Computed values

formula & space group & case & functional & remark & result & experiment \\
\hline
Ru$_2$RhCo$_2$ & R3m & - & PET-OMat-S (machine-learned potential) & - & energy of formation 0.15 eV per atom & - \\
ordered In$_{0.375}$Ga$_{0.625}$N & P3m1 & neutral indium antisite on the gallium site (In$_\text{Ga}$) (site 5 of 5), 48-atom cell, μ$_i$ = μ$_i$(pure element) & r2SCAN meta-GGA & - & defect formation energy 1.00 eV & - \\
ordered MoSe$_{1.75}$S$_{0.25}$ & - & neutral molybdenum vacancy defect (Vac$_\text{Mo}$) (next to 6 Se) in a sheet, 36-atom cell, μ$_i$ = μ$_i$(pure element) & DFT (PBE) & doubtful: it includes the strain energy of another functional's geometry & defect formation energy 5.87 eV & - \\
HfO2 & P42/nmc & (100) surface, 7.1 Å film & DFT-LDA & - & surface energy 1.38 J/m² & - \\
AcH$_2$ & Fm$\bar{3}$m & fluorine-on-hydrogen substitution (F$_\text{H}$), on 1 of 32 sublattice sites & r2SCAN meta-GGA & - & substitution energy -4.86 eV & - \\
Al$_3$As$_2$Sb & Imm2 & - & MACE-MPA-0 (machine-learned potential) & - & bulk modulus 68 GPa & - \\
AgNO2 & Imm2 & sheet, 1 layer & r2SCAN+D3(BJ) & - & cleavage energy 0.61 J/m² & - \\
cubic VC & - & scandium-on-vanadium substitution (Sc$_\text{V}$), on 1 of 16 sublattice sites & DFT (PBEsol) & - & substitution energy 0.35 eV & - \\
Ge$_5$Si$_7$ & P3m1 & phosphorus-on-silicon substitution (P$_\text{Si}$) (site 6 of 7), on 1 of 21 sublattice sites & DFT (PBE) & - & calculated widest gap near the Fermi level 0.388 eV; calculated gap between filled and empty levels 0.000 eV & - \\
SnSSe & P6$_3$mc & 2D slab, 1 ML & PBEsol+D3 & doubtful & electron affinity 5.33 eV & - \\
BeSnAs$_2$ & R3m & - & DFT (PBE) & doubtful: the gap is so narrow that the bands may be crossed or inverted & calculated smallest direct gap 0.042 eV & - \\
SbAsI6 & R3 & - & PET-OMAD-S+D3(BJ) (machine-learned potential) & - & volume 34.5 Å³ per atom & - \\
Mn2SSe & R-3m & neutral Se-on-Mn antisite, 28-atom cell & PBEsol+U & doubtful: the moment doesn't fit the electron count, so bands are partly filled on this k-mesh & net spin moment of the cell 1.74 μB; largest spin moment on one atom 4.405 μB & - \\
ordered Ta$_{0.25}$Nb$_{0.75}$As$_{1.5}$P$_{0.5}$ & Cm & - & MACE-MPA-0 (machine-learned potential) & - & energy of formation -0.55 eV per atom & - \\
ZrVC$_2$ & R$\bar{3}$m & (11$\bar{2}$0) face, 9.3-Å-thick slab & DFT-LDA & - & density of states within about 0.2 eV of the Fermi level 0.489 states/eV per atom & - \\
ZrGeSi2N4O2 & P1 & - & DFT-LDA & - & mean distance from Zr to its 4 nearest neighbours 2.022 Å & - \\
In8AlGa3P12 & P1 & - & DFT (PBEsol) & - & hole mass (harmonic mean over directions) 0.162 m_e; energy of mixing from In2GaP3 and In2AlP3 in the Cm structure 0.175 meV/atom & - \\
ordered Si$_{0.5}$Ge$_{0.5}$C & Cm & - & GFN1-xTB (tight binding) & - & volume 11.8 Å³ per atom & - \\
MoPt2 & Immm & (001) surface, 8.4 Å film & DFT (PBE) & - & mean distance to the nearest neighbour 2.718 Å; distance between the film's outermost nuclei 6.789 Å; shortest distance between two atoms 2.695 Å & - \\
alpha-PbO & P4/nmm & 2D slab, 5-layer-thick film & DFT-LDA & - & calculated smallest direct gap 1.871 eV & bulk PbO (P4/nmm): smallest direct gap 2.84 eV (300 K, optical absorption) \\
2H-SnS2 & P-3m1 & sheet, 4 layers & rVV10 & - & cleavage energy 0.36 J/m² & - \\
Ge5C3 & Cm & As substituting for C (site 2 of 3), 16.7% As & DFT (PBEsol) & - & lattice constant a 11.12 Å; lattice constant b 3.482 Å; lattice constant c 6.536 Å; mean distance from the doped site to its nearest neighbour 2.004 Å; change in volume per atom 8.935 % & - \\
rock-salt MgSe & - & (110) face, 9.7-Å-thick slab & DFT (PBEsol) & - & electron affinity 4.03 eV & - \\
VSnS4 & C2/m & sheet, 1 layer & DFT-LDA & - & density of states within about 0.2 eV of the Fermi level 0.477 states/eV per atom; spin polarisation near the Fermi level 43.36 %; largest spin moment on one atom 0.632 μB & - \\
WC-type MoN & P-6m2 & (11-20) surface, 7.2 Å film & r2SCAN meta-GGA & - & work function 4.37 eV & MoN (phase not stated): work function 5.33 eV (capacitor top electrode material) \\
ordered Hf$_{0.5}$Zr$_{0.5}$Si & Pmc2$_1$ & (010) face, 15.9-Å-thick slab & DFT (PBE) & - & surface energy 2.27 J/m² & - \\
Ge2SiC & P3m1 & - & PET-MAD-S 1.6 (machine-learned potential) & - & volume 16.1 Å³ per atom & - \\
zinc-blende InP & F$\bar{4}$3m & - & PBE0 & - & calculated band gap 1.77 eV & band gap 1.35 eV (300 K) \\
FePd & P6$_3$/mmc & (10$\bar{1}$0) face, 4.6-Å-thick slab & DFT (PBEsol) & - & surface energy 1.78 J/m² & - \\
ordered YAl$_{0.5}$Ga$_{0.5}$O$_3$ & R3 & - & DFT (PBEsol) & - & density 5.807 g/cm³; mean distance to the nearest neighbour 1.967 Å; lattice constant a 5.335 Å; lattice constant c 12.89 Å; mean distance from Y to its 6 nearest neighbours 2.345 Å & - \\
CuLiNaO8W2 & P1, no. 1 & - & SevenNet-0 (machine-learned potential) & - & bulk modulus 68 GPa & - \\
ordered Hf$_{1.75}$Ti$_{0.25}$CN & Pmm2 & neutral nitrogen antisite on the carbon site (N$_\text{C}$) (next to 4 Hf and 2 Ti), supercell size: 32 atoms & DFT (PBE) & - & density of states within about 0.4 eV of the Fermi level 0.216 states/eV per atom & - \\